rev-vdW-DF2 run on sodium aluminum selenide (NaAlSe2) (I-42d), (110) surface plane, t_film = 7.0 Å finished: VBM depth below vacuum = 5.52 eV
DFT (r2SCAN) run on ordered Mg0.4Hg0.2Zn0.4Se(100) slab (I-4m2), t_film = 8.3 Å finished: VBM depth below vacuum = 5.74 eV
r²SCAN+D3(BJ)-ATM run on calcium hafnate (CaHfO3) (R-3), (11-20) surface plane, t_film = 8.3 Å finished: VBM depth below vacuum = 6.39 eV
hybrid DFT (HSE06) run on rubidium magnesium iridium chloride (RbMgIrCl6) (P312), (11-20) surface plane, t_film = 6.3 Å finished: VBM depth below vacuum = 7.25 eV
DFT-LDA run on cadmium sulphide (CdS) (R3m), (11-20) surface plane, t_film = 10.3 Å finished: VBM depth below vacuum = 6.19 eV; vs experiment: CdS (P63mc): ionisation energy 7.26 eV (photoemission)
r²SCAN+D3(BJ)-ATM run on ruthenium niobium oxide (RuNbO4) (P-421m), (100) surface plane, t_film = 9.6 Å finished: VBM depth below vacuum = 6.31 eV
HISS+SOC run on Cs2TiF6 (Fm-3m), (110) surface, 12.7 Å film finished: VBM depth below vacuum = 10.56 eV
DFT (PBEsol) run on ordered BaSe0.5Te0.5(11-20) slab (R-3m), t_film = 14.3 Å finished: VBM depth below vacuum = 3.97 eV